{"compound": "Pb3ZrTi2O9 (lead zirconium titanium oxide)", "space_group": "No. 25", "system": "+2% biaxial strain in the (001) plane, other dimensions held", "method": "r²SCAN", "computed smallest direct gap [eV]": 2.658}
{"compound": "In2TeSe", "space_group": "No. 160", "method": "PBE+D3(BJ)", "remark": "doubtful: the gap is so narrow that the bands may be crossed or inverted", "computed smallest direct gap [eV]": 0.121}
{"compound": "SnSi3 (tin silicide)", "space_group": "No. 115", "system": "+1.5% uniaxial strain along [110]", "method": "GW (G₀W₀@PBE)", "computed smallest direct gap [eV]": 0.801}
{"compound": "antifluorite Mg2Ge", "space_group": "Fm-3m", "system": "at 0.5 GPa", "method": "GGA-PBE", "computed smallest direct gap [eV]": 1.010, "observed": "Mg2Ge (fluorite, Fm-3m) at ambient pressure: smallest direct gap 1.6 eV (Γ15 to Γ1 transition, from optical spectra)"}
{"compound": "MgZnO2 (magnesium zinc oxide)", "space_group": "No. 65", "method": "GGA-PBE", "computed smallest direct gap [eV]": 2.023, "observed": "MgZnO2 (alloy, P63mc): band gap 4.5 eV (film)"}
{"compound": "Y2Sc2GaN5", "space_group": "R3m", "method": "r²SCAN+rVV10", "computed smallest direct gap [eV]": 1.508}
{"compound": "tetragonal GeS2", "space_group": "No. 122", "method": "HSEsol", "computed smallest direct gap [eV]": 3.692}
{"compound": "Li2SnMoO6 (lithium tin molybdenum oxide)", "space_group": "No. 146", "method": "HSE06@PBE", "computed smallest direct gap [eV]": 4.025}
{"compound": "spinel Ga2CdO4", "space_group": "No. 227", "system": "+0.5% biaxial strain in the (001) plane", "method": "PBE+D3(BJ)", "computed smallest direct gap [eV]": 1.869, "observed": "unstrained Ga2CdO4 (Fd-3m): band gap 3.5 eV (powder, diffuse reflectance)"}
{"compound": "YGa2N3", "space_group": "Immm", "method": "GGA-PBEsol", "computed smallest direct gap [eV]": 0.719}
{"compound": "HfSe2 (hafnium selenide)", "system": "2D sheet", "method": "PW91", "computed smallest direct gap [eV]": 1.474}
{"compound": "InGaScN3", "space_group": "I4mm", "method": "rev-vdW-DF2", "computed smallest direct gap [eV]": 0.602}